Computed values

r²SCAN predicts that monoclinic CsRbTlAlS₄ (No. 15) has a magnetic moment of 0.00 μB per atom.

r2SCAN+rVV10 predicts that rhombohedral Ca₂BiI (No. 166) has a magnetic moment of 0.00 μB per atom.

r²SCAN predicts that kalininite (ZnCr₂S₄) has a magnetic moment of 0.86 μB per atom. In the lab, ZnCr2S4 (Fd-3m) shows a saturation moment per atom of 0.8571 μB (single crystal, in a saturating field, 1.5 K, pulsed-field magnetisation).

r2SCAN+U gives wurtzite MnO a magnetic moment of 0.00 μB per atom.

r²SCAN predicts that Sc6Mg6ReAu11Sn12 (Pm) has a magnetic moment of 0.00 μB per atom.

r2SCAN+rVV10 predicts that hexagonal Mo₃As₄ (No. 176) has a magnetic moment of 0.00 μB per atom.

r²SCAN predicts that Be5O4Te (C2221) has a magnetic moment of 0.00 μB per atom.

r²SCAN gives tetragonal YIr₄B₄ (No. 86) a magnetic moment of 0.00 μB per atom.